KBeAs (No. 187) by r2SCAN -> lowest Γ-point phonon frequency excluding acoustic modes (imaginary reported as negative) 109.6 1/cm, Tr(κL)/3 at 300 K 13.34 W/m·K, 300 K lattice thermal conductivity (LTC) transverse to the c axis 17.95 W/m·K, c-axis lattice thermal conductivity at 300 K 4.138 W/m·K, average lattice thermal conductivity of the isotopically pure crystal at 300 K 13.64 W/m·K
Al7As5Sb2 (I-4m2) by PBEsol (remark: doubtful) -> one-third of the trace of the high-frequency dielectric tensor 10.40, Tr(κL)/3 at 300 K 27.57 W/m·K, 300 K lattice thermal conductivity (LTC) transverse to the c axis 33.13 W/m·K, average lattice thermal conductivity of the isotopically pure crystal at 300 K 27.81 W/m·K, mean long-wavelength refractive index 3.224
Cd3ZnSTe3 (No. 160), +3% biaxial strain in the (11-20) plane, other dimensions held by PBEsol -> lowest Γ-point phonon frequency excluding acoustic modes (imaginary reported as negative) 26.98 1/cm
CrRu2 (I4/mmm) by PBEsol -> transverse sound velocity vt of the polycrystalline aggregate 3.705 km s⁻¹, Debye temperature from elastic constants 526.7 K
Ni3GaSi2 (P6/mmm) by PBEsol -> C33 353.6 GPa, C44 76.66 GPa, directionally averaged bare plasma frequency 4.963 eV, Drude plasma frequency for light polarized in the basal plane 3.440 eV, c-axis Drude plasma frequency 7.086 eV, (ρλ)_avg over directions 13.67 10⁻¹⁶ Ω m²
Ca2BiSb2 (No. 71) by PBEsol -> N(E) within ~0.2 eV of EF 0.411 states/eV per atom
ZrS2 (No. 29) by HSE06 -> theoretical Eg (direct) 2.010 eV
In3GaAlP5 (Cm) by r2SCAN -> orientationally averaged effective hole mass (harmonic average) 0.240 m_0, highest zone-center phonon frequency of the computed cell 423.0 1/cm, enthalpy of mixing ΔH_mix from the Imm2 end members Ga4AlP5 and In4AlP5 8.190 meV per atom
Cd2ZnS3 (No. 186) by evGW0@r²SCAN -> theoretical Eg (direct) 2.554 eV
CaMg2Ga2N4 (No. 8) by LDA -> theoretical electronic band gap 1.7 eV
ordered Ba0.75Ca0.25Si2 (No. 155) by MACE-MPA-0 (machine-learned potential) -> Voigt–Reuss–Hill shear modulus 21.10 GPa, polycrystalline Young's modulus (Hill) 56.65 GPa, highest zone-center phonon frequency of the computed cell 336.1 1/cm, enthalpy of mixing ΔH_mix from the P4332 end members BaSi2 and CaSi2 3.164 meV per atom, Voigt-Reuss-Hill Poisson ratio ν_VRH 0.343, longitudinal sound velocity vl (polycrystalline) 4.794 km s⁻¹
SnSi2C3 (No. 44) by r2SCAN -> highest zone-center phonon frequency of the computed cell 833.0 1/cm, enthalpy of mixing ΔH_mix from the F-43m end members SiC and SnC 57.81 meV per atom
CaMgSe2 (P4/mmm) by PET-MAD-S 1.6 (machine-learned potential) -> cell volume per atom 24 Å³/atom
In2Bi2S5 (No. 164) by r²SCAN+D3(BJ) -> N(E) within ~0.2 eV of EF 0.205 states/eV per atom
L12 Ni3Sn by SevenNet-0 (machine-learned potential) -> cell volume per atom 13 Å³/atom; vs expt.: volume 13.03 Å³/atom (diffraction)
InAl3As2Sb2 (No. 6) by PBEsol -> longitudinal sound velocity vl (polycrystalline) 4.651 km s⁻¹, transverse sound velocity vt of the polycrystalline aggregate 2.558 km s⁻¹, Debye temperature from elastic constants 282.6 K
MgHgS2 (P3m1), +1.5% uniaxial strain along [1-100] by TASK -> theoretical electronic band gap 1.6 eV
CoAuSn4 (No. 123) by r2SCAN -> N(E) within ~0.4 eV of EF 0.473 states/eV per atom
ZrF2 (No. 160) by HSE06+D3 -> lattice constant a 3.070 Å, unit-cell parameter c 15.38 Å, D_calc 5.128 g/cc, average nearest-neighbor distance ⟨dNN⟩ 2.238 Å, average bond length from Zr to its 6 closest atoms 2.238 Å
RbRhS2 (No. 160) by MS1 -> cell volume per atom 21 Å³/atom
SrMgO2 (No. 152) by optB86b-vdW -> theoretical Eg (direct) 3.419 eV
GaAl2N3 (No. 119) by PBE0 -> theoretical electronic band gap 5.2 eV; vs expt.: GaAl2N3 (alloy, P63mc): band gap 4.87 eV (film, optical transmittance and reflectance)
KCoO2 (No. 129), +1% biaxial strain in the (001) plane by PBEsol (remark: not the ground state; without LO-TO splitting) -> highest optical phonon frequency at Γ 754 1/cm
Mg2GeZnO4 (No. 25), on the lattice of Mg2SnZnO4 by r2SCAN -> lowest Γ-point phonon frequency excluding acoustic modes (imaginary reported as negative) -283.7 1/cm, one-third of the trace of the high-frequency dielectric tensor 4.956, mean long-wavelength refractive index 2.226
HfZr2S6 (No. 162) by r2SCAN (remark: doubtful: it includes the strain energy of another functional's geometry) -> formation energy per atom -1.8 eV atom⁻¹
SrO2 (Cmcm), -3% uniaxial strain along [100], other dimensions held by r²SCAN+D4 (remark: without LO-TO splitting) -> highest optical phonon frequency at Γ 898 1/cm; vs expt.: unstrained SrO2 (I4/mmm): highest zone-centre phonon 865 cm⁻¹ (powder, Raman)
Cu2Al2SO3 (No. 8) by r2SCAN (remark: without LO-TO splitting) -> highest optical phonon frequency at Γ 662 1/cm
Ge2BiSbTe5 (No. 8) by r2SCAN -> lowest Γ-point phonon frequency excluding acoustic modes (imaginary reported as negative) -63.64 1/cm
TiSiC2 (No. 115), +2.4% uniaxial strain along [100] by PBEsol -> lowest Γ-point phonon frequency excluding acoustic modes (imaginary reported as negative) 256.3 1/cm, Tr(κL)/3 at 300 K 81.90 W/m·K, 300 K lattice thermal conductivity (LTC) transverse to the c axis 97.38 W/m·K, c-axis lattice thermal conductivity at 300 K 50.93 W/m·K, average lattice thermal conductivity of the isotopically pure crystal at 300 K 89.15 W/m·K
KRbNaBiF6 (No. 216) by r2SCAN -> cell volume per atom 18 Å³/atom
AuAgSn (No. 129) by vdW-DF-C09 -> theoretical electronic band gap 0.0 eV
WMo2S4Te2 (No. 8), +1% uniaxial strain along [010] by rVV10 -> energy relative to the unstrained structure 0.975 meV per atom, uniaxial stress (+ tensile, − compressive) 1.470 GPa